Calculated properties

VGe2 in I4/mmm by r2SCAN meta-GGA => shear modulus G 115 GPa, elastic modulus 273 GPa
AcYS3 in Pnma, no. 62 by r²SCAN+rVV10 => shear modulus G 31 GPa, elastic modulus 82 GPa
Y2MgPdO6 in P21/c by r2SCAN meta-GGA => shear modulus G 84 GPa, elastic modulus 217 GPa
HfSiO4 in Cmcm, no. 63 by r2SCAN meta-GGA => shear modulus G 72 GPa, elastic modulus 180 GPa; vs experiment: HfSiO4 (I41/amd): Young's modulus 297 GPa (powder, nanoindentation)
WO2 in Pbcn, no. 60 by r²SCAN+U => shear modulus G 50 GPa, elastic modulus 142 GPa
PaKAs2 in R-3m, no. 166 by r²SCAN+rVV10 => shear modulus G 26 GPa, elastic modulus 66 GPa
AlBe6Cd8LiTe16 in P-4, no. 81 by r²SCAN+rVV10 => shear modulus G 21 GPa, elastic modulus 55 GPa
Be3Cu2Pd in P-3m1, no. 164 by r2SCAN meta-GGA => shear modulus G 64 GPa, elastic modulus 170 GPa
MnHgGe2Te2O12 in P-3, no. 147 by r²SCAN+U => shear modulus G 46 GPa, elastic modulus 124 GPa
Zn8Zr7Li in P4/mmm, no. 123 by r2SCAN meta-GGA => shear modulus G 41 GPa, elastic modulus 107 GPa
Y2BiGaO7 in P-1 by r2SCAN meta-GGA => shear modulus G 63 GPa, elastic modulus 161 GPa
NbTaLi2O4 in Pm, no. 6 by r²SCAN+rVV10 => shear modulus G 94 GPa, elastic modulus 233 GPa